Computed values

Compound, Symmetry, System, Functional, Remark, Result, experiment
Zr5Pb3Sb, No. 193, -, HISS, -, average DOS within approximately ±0.4 eV of the Fermi level 0.359 states/eV per atom, -
(110) Ag2SbTe2Se surface, No. 36, 12.4 Å thick film, r2SCAN+rVV10, -, electron work function 5.27 eV, -
B2 ScZn, No. 221, "neutral point defect V_Zn, 32-atom host supercell", DFT (LDA), -, average DOS within approximately ±0.4 eV of the Fermi level 0.981 states/eV per atom, -
(001) Ta4TiC5 surface, No. 71, 7.8 Å thick film, DFT-PBEsol, -, E_surf 3.71 J/m^2, -
(11-20) Ba5Sr2 surface, No. 166, 3.4 Å thick film, SevenNet-0 (machine-learned potential), -, E_surf 0.16 J/m^2, -
HgZn2S3, Fdd2, "(010) surface, 5.9 Å film", BEEF-vdW, -, electron affinity χ 4.27 eV, -
(010) In4AlAs3Sb2 surface, No. 8, 4.4 Å thick film, DFT-r2SCAN, -, electron affinity χ 3.61 eV, -
Fe7GaAl4, P-3m1, "(10-10) surface, 10.5 Å film", DFT-r2SCAN, -, electron work function 4.34 eV, -
Ti3RePd10Cu2, No. 47, -, DFT-PBEsol, -, average DOS within approximately ±0.4 eV of the Fermi level 1.090 states/eV per atom; degree of spin polarisation around E_F 11.00 %; highest spin magnetic moment among all atomic sites 1.706 Bohr magnetons; ΔE_mix vs. I4/mmm Ti2Pd5Cu and I4/mmm Re2Pd5Cu 4.468 meV per atom, -
Ag3Cu3P2S8, No. 1, "point defect Au_Ag (site 3 of 3), 1 of 6 replaced", PBEsol+D3(BJ), -, theoretical largest energy gap near the Fermi level 0.897 eV; theoretical ε(lowest unoccupied) − ε(highest occupied) 0.897 eV, "undoped Ag1.5Cu1.5PS4 (alloy, Pmn21): band gap = 2.37 eV (diffuse reflectance)"
(100) In2GaP2As surface, No. 119, 4.1 Å thick film, DFT-PBEsol, -, E_surf 0.55 J/m^2, -
CmCdO2, No. 123, -, DFT-r2SCAN, -, highest spin magnetic moment among all atomic sites 6.578 Bohr magnetons, -
CaRhAsF, No. 129, -, DFT-r2SCAN, -, average DOS within approximately ±0.4 eV of the Fermi level 0.457 states/eV per atom, -
TlGeSbBr6, No. 149, -, DFT-PBEsol, -, Debye characteristic temperature from elastic data 106.4 K, -
Ir2Pt6GeSi7, No. 6, "neutral point defect Pt_i, 32-atom cell, chemical potentials of the pure elements", DFT-r2SCAN, -, formation enthalpy 1.99 eV, -
(110) CuAl5 surface, No. 47, 4.5 Å thick film, DFT-r2SCAN, -, electron work function 4.33 eV, -
(100) CrFe5Ni6 surface, No. 12, 6.1 Å thick film, DFT-PBEsol, doubtful, average nearest-neighbor distance 2.440 Å; film thickness t from the outermost nuclear positions 3.995 Å; closest atom–atom distance 2.430 Å, -
(11-20) KGeO6I surface, No. 149, 10.1 Å thick film, TM, doubtful: it includes the strain energy of another functional's geometry, E_surf 1.01 J/m^2, -
FeSi2, P4/mmm, "Nb substituting for Si, 1 in 16", mBEEF, -, average DOS within approximately ±0.4 eV of the Fermi level 0.384 states/eV per atom, -
(110) Ti4Rh5Al surface, No. 123, 8.2 Å thick film, DFT-PBEsol, -, average DOS within approximately ±0.2 eV of the Fermi level 0.984 states/eV per atom, -
La12AgAl3, P4/mmm, "neutral La vacancy (site 4 of 5), 32-atom cell", DFT-r2SCAN, doubtful: the cell's symmetry or starting geometry may have kept it from a lower structure, average outward displacement of the defect's nearest neighbors -0.092 Å; maximum atomic displacement in the host lattice 0.651 Å, -
4H-Ag, No. 194, -, DFT-r2SCAN, -, length of lattice vector a 2.905 Å; lattice constant c 9.478 Å, "a = 2.886, c = 10 Å (diffraction)"
Ba3ScAlBi4, No. 8, -, DFT-PBEsol, -, ΔH_f -0.73 eV/atom, -
Ba2PdSn6, No. 164, -, DFT-PBEsol, -, ΔH_f -0.61 eV/atom, -
(010) BaSr4Ca8 surface, No. 12, 8.5 Å thick film, DFT-PBEsol, -, electron work function 2.60 eV, -
NiAl2O4, No. 227, "point defect Co_Ni, 12.5% Co substitution", DFT-r2SCAN, -, degree of spin polarisation around E_F -100 %; net μ_spin per cell 17 Bohr magnetons; highest spin magnetic moment among all atomic sites 2.543 Bohr magnetons, -
FeCo3Pd3, Imm2, "(010) surface, 8.9 Å film", DFT-PBEsol, -, electron work function 4.79 eV, -
CsBiN, No. 12, "point defect P_N, 1 of 8 replaced", DFT-r2SCAN, -, length of lattice vector a 9.802 Å; unit-cell parameter b 5.397 Å; lattice constant c 8.918 Å; mean dopant–nearest-neighbour distance 1.546 Å; ΔV_atom/V_atom -2.451 %, -
Ta8Ir, No. 139, -, DFT-r2SCAN, -, volume per atom 17.5 Å3/atom, -
InMnI3, -, "(110) film, about 8 Å thick (on the ordered crystal's own axes), with Cl for the outermost I", DFT-HSE06, -, net magnetization 1.00 μ_B/atom, -
ScGaSi2O7, No. 5, -, DFT-HSE06, doubtful: the cell and its end members may not have kept one structure, ΔE_mix vs. C2/m Sc2Si2O7 and C2/m Ga2Si2O7 7.268 meV per atom, -
MgYZn4, No. 191, "neutral point defect V_Y, 36-atom host supercell", DFT-HSE06, -, average DOS within approximately ±0.4 eV of the Fermi level 0.395 states/eV per atom, -